Simulation summary

Compound & Space group & Case & Method & Remark & Result & measured \\
\hline
Li2SrThO4 & Pmc21 & - & r²SCAN & - & net moment 0.0 μB/atom & - \\
Ruddlesden-Popper barium orthostannate & I4/mmm & - & HSE06 & - & calculated least direct gap 4.81 eV; calculated band gap with spin-orbit coupling 4.45 eV; density 6.64 g/cm³; energy above competing phases -31 meV/atom & Ba2SnO4 (I4/mmm): density = 6.4 g/cm³ (nanostructure, experimental, nanocrystalline powder, hydrostatic in toluene) \\
Ba₂ZrSnO₆ & P4/mmm & - & HSEsol & - & calculated least direct gap 5.58 eV; calculated band gap with spin-orbit coupling 5.34 eV; density 6.88 g/cm³; energy above competing phases 8 meV/atom & BaZr0.5Sn0.5O3 (alloy, Pm-3m): band gap = 4.2 eV (UV-vis diffuse reflectance at room temperature) \\
KNiP3O9 & R3 & - & r2SCAN+U & - & volume 15 Å³/atom & volume = 14.58 Å³/atom (diffraction) \\
Mn2TiO6 & Pm & - & r2SCAN+rVV10 & - & volume 10 Å³/atom & - \\
YSF (yttrium fluorosulfide) & R3̄m & - & PBE & - & bulk modulus 77 GPa & - \\
Cu5Mn4O8 & C2/m & - & r²SCAN & - & density 5.07 g/cm³; cohesive energy 4.58 eV/atom; states at Fermi level 0.277 per eV per atom & - \\
SrEuMgH6 & P3m1 & - & r2SCAN+rVV10 & - & density 4.30 g/cm³; energy above competing phases 10 meV/atom; cohesive energy 2.81 eV/atom & - \\
TmMgAg₄ & F4̄3m & - & r²SCAN & - & density 8.75 g/cm³; energy above competing phases 61 meV/atom; states at Fermi level 0.53 per eV per atom & - \\
La₄Ni₃O₁₂ & R3̄ & NSP calculation & r2SCAN+U & - & energy of formation -2.4 eV/atom & - \\
RbLi(NO₃)₂ & P1 & - & HSE06 & - & calculated least direct gap 5.15 eV & - \\
K₄Sn & Im3̄m & - & r2SCAN+rVV10 & - & volume 59 Å³/atom & - \\
Mn₅Ni₂Zn₂Ga & C2/m & - & r²SCAN & - & density 7.30 g/cm³; energy above competing phases 14 meV/atom; cohesive energy 3.33 eV/atom; states at Fermi level 0.30 per eV per atom & - \\
ScPtP & P63mc & - & PBE & - & net moment 0.0 μB/atom & - \\
Ca₂V₃O₈ & C2/m & - & r2SCAN+U & the magnetic order is undecided & net moment 0.2 μB/atom & - \\
TlAcSe₂ & R3̄m & - & r2SCANh & - & energy of formation -1.7 eV/atom & - \\